Computed values

[r2SCAN] Rb2KMn2O4 (Cmcm, No. 63): calculated Eg sampled on the k-grid (possibly larger than the full-zone gap, set to 0 when less than 0.1 eV) = 0.00 eV
[r2SCAN] cinnabar HgTe (remark: doubtful): unit cell dimension a = 4.673 Å
[SevenNet-l3i5 (machine-learned potential)] BaSr2Ru3O9 (Cmmm, No. 65): formation energy from the elements = -1.7 eV per atom
[PBEsol] AlN: static relative permittivity = 9 [experiment: static permittivity = 9.1 (hexagonal)]
[PBE] MgMn2Te3 (P-3m1, No. 164): net spin moment = 0.0 μB/atom
[PBE+rVV10L] PbAs2Se2Te2 (R-3m, No. 166): calculated energy band gap = 0.2 eV
[LAK] Ta3CN2 (P-6m2) (remark: doubtful: it includes the strain energy of another functional's geometry): energy relative to the P-3m1 ordering = -16.26 meV atom⁻¹
[PBE] Cu2InGaO4 (P-3m1, No. 164): lowest Γ-point phonon frequency excluding acoustic modes (imaginary reported as negative) = 47.35 cm^-1
[PBE0@PBE] wurtzite CdS (P63mc), -1.2% biaxial strain in the (0001) plane: calculated smallest direct gap = 2.808 eV [experiment: unstrained CdS (P63mc): band gap = 2.42 eV]
[PET-OMat-S (machine-learned potential)] Ga4InN5 (Immm, No. 71): formation energy from the elements = 0.1 eV per atom
[PBEsol] InAuPdSn (P3m1, No. 156): cell volume per atom = 21 Å³/atom
[PBEsol] LaCN2Cl (P21/m), +3% biaxial strain in the (001) plane: me* = 2.07 m_0
[PBE] ZrAlC2 (P4/mmm, No. 123): lowest Γ-point phonon frequency excluding acoustic modes (imaginary reported as negative) = 88.13 cm^-1
[MACE-MPA-0 (machine-learned potential)] CdTiO3 (R3c): cell volume per atom = 12 Å³/atom [experiment: CdTiO3 (Pna21): volume = 11.03 Å³/atom (diffraction)]
[PBE] Mn2BiCl (P-6m2, No. 187): ρ_calc = 6.176 g cm⁻³, mean distance to the closest neighbouring atom = 2.847 Å, unit cell dimension a = 4.117 Å, unit-cell edge length c = 6.489 Å, mean bond length between the Bi site and its 6 nearest neighbours = 2.814 Å
[PBEsol] CdV2Se4 (Fd-3m, No. 227): formation energy from the elements = -0.6 eV per atom